First-principles data

We ran r²SCAN+rVV10 on PdSe<sub>2</sub> in Pa-3, no. 205 (+3% biaxial strain in the (010) plane, other dimensions held) and found that its DOS within ~0.4 eV of E<sub>F</sub> is 0.585 states/eV per atom, its strain-induced change in total energy is 19.94 meV per atom and its avg. in-plane stress (+ = tension) is 4.917 GPa.
When Nb<sub>2</sub>O<sub>5</sub> in Pmmn, no. 59 (+2.25% biaxial strain in the (010) plane) is calculated with SevenNet-0+D3(BJ) (machine-learned potential), the V/N is 14.9 Å^3/atom. As measured, unstrained Nb2O5 (C2/c) has a volume of 11.91 Å³/atom (diffraction).
When RhCoPt2 in C2/m is calculated with PBEsol, the E<sub>f</sub> is 0.01 eV/atom.
We ran PBEsol on Na<sub>2</sub>PdC<sub>2</sub> in P-3m1, no. 164 (-1.2% biaxial strain in the (0001) plane) and found that its strain-induced change in total energy is 1.204 meV per atom and its avg. in-plane stress (+ = tension) is -0.851 GPa.